First-principles data

We ran DFT-PBEsol on δ-CsPbI3 (space group Pnma) and found that its lattice constant a is 10.42 Å, its lattice constant b is 4.761 Å, its lattice constant c is 17.64 Å, its density is 5.472 g/cm³, its mean distance to the nearest neighbour is 3.293 Å and its mean distance from Cs to its 9 nearest neighbours is 3.929 Å. When it is measured, a = 10.45, b = 4.796, c = 17.76 Å (295 K, diffraction, on the paper's own axes).

When 2H-copper(I) aluminate ((11-20) in-plane biaxial strain of -3.6%) is calculated with DFT-r2SCAN, the lattice constant a is 2.786 Å, the lattice constant c is 10.89 Å, the density is 5.405 g/cm³, the mean distance to the nearest neighbour is 1.808 Å, the shortest distance from O to its first shell of neighbours is 1.797 Å and the longest distance from O to its first shell of neighbours is 1.895 Å. As measured, unstrained CuAlO2 (P63/mmc) has a = 2.863, c = 11.314 Å. As measured, unstrained CuAlO2 (delafossite, R-3m) has a density of 5.06 g/cm³.

When LaBr2I (space group Cmcm) is calculated with DFT-PBEsol, the lattice constant a is 4.310 Å, the lattice constant b is 13.11 Å, the lattice constant c is 9.219 Å, the density is 5.429 g/cm³, the mean distance to the nearest neighbour is 3.078 Å and the mean distance from I to its 2 nearest neighbours is 3.175 Å.

We ran DFT-r2SCAN on Sc2ZnSnO6 (space group R3) and found that its lattice constant a is 5.305 Å, its lattice constant c is 14.27 Å, its density is 5.300 g/cm³, its mean distance to the nearest neighbour is 2.035 Å, its shortest distance from Sn to its first shell of neighbours is 2.029 Å and its longest distance from Sn to its first shell of neighbours is 2.134 Å.

We ran DFT-HSE06 on Cs2KSbF6 (space group Fm-3m) and found that its lattice constant a is 9.565 Å, its density is 4.104 g/cm³ and its mean distance to the nearest neighbour is 2.471 Å.

We ran DFT-r2SCAN on Li2BeSnSe4 (space group I-4) and found that its lattice constant a is 5.857 Å, its lattice constant c is 10.75 Å, its density is 4.118 g/cm³ and its mean distance to the nearest neighbour is 2.361 Å.

We ran DFT-r2SCAN on MgCd2Te3 (space group P3m1) and found that its lattice constant a is 4.619 Å, its lattice constant c is 11.29 Å, its density is 5.032 g/cm³ and its mean distance to the nearest neighbour is 2.819 Å.

When C2Cl4S2 (space group P21/c) is calculated with r²SCAN+D3(BJ), the lattice constant a is 6.326 Å, the lattice constant b is 5.979 Å, the lattice constant c is 9.378 Å, the density is 2.179 g/cm³, the mean distance to the nearest neighbour is 1.791 Å and the β of the conventional cell is 98.86 °.

When WCr2 (space group Fmmm) is calculated with DFT-r2SCAN, the lattice constant a is 4.186 Å, the lattice constant b is 4.191 Å, the lattice constant c is 8.860 Å, the density is 12.30 g/cm³, the mean distance to the nearest neighbour is 2.536 Å and the mean distance from Cr to its 14 nearest neighbours is 2.729 Å.

We ran DFT-r2SCAN on Hf6N2O (space group P-31m) and found that its lattice constant a is 5.575 Å, its lattice constant c is 5.110 Å, its density is 13.46 g/cm³, its mean distance to the nearest neighbour is 2.243 Å and its mean distance from N to its 6 nearest neighbours is 2.238 Å.

We ran DFT-r2SCAN on AlGe (space group Cmc21) and found that its lattice constant a is 3.007 Å, its lattice constant b is 7.941 Å, its lattice constant c is 7.232 Å, its density is 3.832 g/cm³ and its mean distance to the nearest neighbour is 2.484 Å.

We ran DFT-r2SCAN on B19 TiAu martensite ((001) in-plane biaxial strain of +0.5%) and found that its lattice constant a is 4.630 Å, its lattice constant b is 2.976 Å, its lattice constant c is 4.919 Å, its density is 12.00 g/cm³, its mean distance to the nearest neighbour is 2.841 Å and its shortest distance from Au to its first shell of neighbours is 2.841 Å. As measured, TiAu (orthorhombic Pmma) has a = 4.622, b = 2.914, c = 4.897 Å (5 K, neutron powder diffraction, on the paper's own axes).